First-principles data

formula & space group & theory & result & lab value \\
\hline
C$_{20}$H$_{20}$S$_{2}$ & P$\bar{1}$ & r2SCAN+rVV10 & electron occupation of the 2p subshell per carbon atom 3.1; electron occupation of the 1s subshell per hydrogen atom 0.7; VBM-referenced center of mass of the occupied H 1s partial DOS -5.66 eV; electron occupation of the 3p subshell per sulfur atom 3.9; VBM-referenced center of mass of the occupied S 3p partial DOS -4.03 eV & - \\
Ca$_{2}$InSn & P2$_{1}$/m & r²SCAN & Fermi-level density of states g(E$_{F}$) in the presence of SOC 0.38 per eV per atom & - \\
Y$_{2}$Nb$_{3}$Ge$_{4}$ & Pnma & r²SCAN & g(E$_{F}$) 0.33 per eV per atom & - \\
La$_{2}$AgZn & P4/mmm & r²SCAN & formation energy -0.30 eV atom⁻¹ & - \\
Y$_{2}$UPuO$_{8}$ & Pmmm & r2SCAN+U & average Bader volume of Y 11.8 Å^3; average Bader volume of U 13.7 Å^3; average Bader volume of Pu 15.3 Å^3; average Bader volume of O 12.4 Å^3 & - \\
V$_{2}$Co$_{9}$Ga & P4/mmm & r²SCAN & Ga quadrupolar coupling constant C$_{Q}$ (absolute value) 3.45 MHz; highest NQR transition frequency for Ga 1.73 MHz & - \\
MgAlCrO$_{4}$ spinel & Imma & HSE & maximum absolute local magnetic moment on Cr (atomic-sphere integration) 2.46 μB & - \\
Cu(C4H4N2)(SCN) & P21 & r2SCAN+rVV10 shifted to the HSE06 gap & calculated onset energy in excess of the band gap E$_{g}$ 0.04 eV; direct absorption edge (α = 10 μm⁻¹) 3.61 eV; direct contribution to the absorption coefficient at 589 nm 0.00 per μm; ideal PCE at 0.5 μm absorber thickness (direct transitions only) 10.9 % & - \\
Sm$_{2}$O$_{2}$(CN$_{2}$) & P$\bar{3}$m1 & r²SCAN & Pugh's ratio B/G 4.93; longitudinal elastic wave velocity (v$_{l}$) 5.16 km s⁻¹; v$_{t}$ 2.06 km s⁻¹; mean sound speed 2.33 km s⁻¹; Debye temperature 282 K; minimum lattice thermal conductivity κ$_{min}$ 0.85 W/(m·K) & - \\
beta-V2O5 & P21/m & GW (G0W0 from r2SCAN) & calculated smallest valence-to-conduction band separation at the same k-point 3.13 eV; Z(VBM) 0.71; renormalisation factor Z at the conduction-band minimum 0.71 & V2O5 (Pmmn): smallest direct gap = 2.3 eV (powder, diffuse reflectance) \\
Mg$_{2}$InVN$_{4}$ & Pmn2$_{1}$ & r²SCAN & d$_{NN}$(V–N) 1.79 angstrom; d$_{NN}$(Mg–N) 2.06 angstrom; d$_{NN}$(In–N) 2.14 angstrom & - \\
Na$_{6}$VI$_{8}$ & Fm$\bar{3}$m & r2SCAN+U+rVV10 & average spin moment per V atom including induced moments 3 μB & - \\
padmaite (BiPdSe) & - & r²SCAN & avg. Bader charge (Bi) 0.72 e; avg. Bader charge (Pd) -0.17 e; avg. Bader charge (Se) -0.55 e & - \\
Ti2MnFe & P4/mmm & r²SCAN & wavelength of the dip in R(λ) 560 nm; reflectance at the dip 46 % & - \\
CeCuGe & P63/mmc & r²SCAN & net spin moment 0.34 μB per atom & saturation moment per atom = 0.4 μB (powder, 4.2 K, magnetization to 35 T extrapolated to zero field) \\
Y$_{6}$IrAg$_{5}$ & Cmmm & r²SCAN & imaginary part of the interband dielectric function at 0.5 eV 73; imaginary part of the interband dielectric function at 0.75 eV 41; imaginary part of the interband dielectric function at 1 eV 20; imaginary part of the interband dielectric function at 1.25 eV 12; imaginary part of the interband dielectric function at 1.5 eV 8.8; imaginary part of the interband dielectric function at 2 eV 8.1 & - \\